{"compound": "Rh4GaAl3", "space_group": "P4/mmm", "method": "PBEsol+DMFT", "largest paramagnetic-state d-shell local moment at long times [μB]": 0.043, "maximum short-time (τ = 0) d-shell moment [μB]": 1.131, "QP mass enhancement": 1.077}
{"compound": "Cd6MgZnS8", "space_group": "Pm", "method": "r²SCAN", "remark": "doubtful: it includes the strain energy of another functional's geometry", "formation energy per atom [eV/atom]": -0.91}
{"compound": "(11-20) V4AuSiC2 surface", "space_group": "P-6m2, No. 187", "system": "d_slab = 5.8 Å", "method": "vdW-DF-C09", "N(E) within ~0.2 eV of EF [states/eV per atom]": 0.907}
{"compound": "Ru2Co5Ni3", "space_group": "P3m1", "method": "GGA-PBEsol", "lattice constant a [Å]": 2.534, "c-axis lattice parameter [Å]": 20.00}
{"compound": "BaNiO2", "space_group": "P3_121, No. 152", "method": "LDA+U", "electron band mass [mₑ]": 0.62}
{"compound": "ordered HfSnS2.5Se1.5", "space_group": "P3m1, No. 156", "system": "substitutional Al on the Sn site (next to 3 S and 3 Se), substitution level 1/6", "method": "r²SCAN+D3(BJ)", "ΔE_sub [eV]": -0.59}
{"compound": "(001) TaPd2 surface", "space_group": "I4/mmm, No. 139", "system": "d_slab = 16.7 Å", "method": "optB88-vdW", "work function Φ [eV]": 5.20}
{"compound": "auricupride (AuCu3)", "system": "substitutional Ru on the Cu site, substitution level 1/24", "method": "MACE-MPA-0 (machine-learned potential)", "ΔE_sub [eV]": 1.31}
{"compound": "RbMnI3", "space_group": "P-1, No. 2", "system": "substitutional Br on the I site (4-fold site), substitution level 1/18", "method": "LDA", "net spin magnetization integrated over the cell [μB]": 0.000, "highest spin moment of any atom [μB]": 4.462}
{"compound": "MoCuAl10", "space_group": "P-1, No. 2", "system": "neutral Al vacancy defect (next to 9 Al and 3 Cu), 36 atoms per supercell", "method": "r²SCAN", "N(E) within ~0.4 eV of EF [states/eV per atom]": 0.454}
{"compound": "ordered LaGa0.8Al0.2", "space_group": "P4/mmm, No. 123", "system": "neutral Ga vacancy defect (site 1 of 2), 40 atoms per supercell", "method": "vdW-DF3-opt1", "N(E) within ~0.4 eV of EF [states/eV per atom]": 0.777}
{"compound": "(0001) Hf6In2N surface", "space_group": "P-3m1, No. 164", "system": "d_slab = 10.2 Å", "method": "r²SCAN+SOC", "work function Φ [eV]": 4.33}
{"compound": "Rh3Ni2", "space_group": "I4/mmm, No. 139", "system": "neutral Ni antisite on the Rh site (next to 8 Ni and 4 Rh), Ni-rich limit, 25-atom supercell", "method": "MACE-MPA-0 (machine-learned potential)", "formation energy [eV]": 0.11}
{"compound": "(100) Pb2Cd2SnSe5 surface", "space_group": "R-3m, No. 166", "system": "d_slab = 10.7 Å", "method": "LDA", "E_vac − E_CBM [eV]": 4.52}
{"compound": "EuZnSbF", "space_group": "P4/nmm, No. 129", "measured": "a = 4.285, c = 9.424 Å (powder)", "method": "GGA-PBEsol", "lattice constant a [Å]": 4.233, "c-axis lattice parameter [Å]": 9.076, "theoretical density [g/cm3]": 7.313, "mean nearest-neighbour distance [Å]": 2.605, "shortest interatomic distance d_min [Å]": 2.503}
{"compound": "ZrRu3C", "space_group": "Pm-3m, No. 221", "system": "substitutional Ti on the Zr site, substitution level 1/8", "method": "r²SCAN", "lattice constant a [Å]": 4.063, "⟨d⟩ from the doped site to its 12 NNs [Å]": 2.838, "lattice volume change on a per-atom basis [%]": -0.652}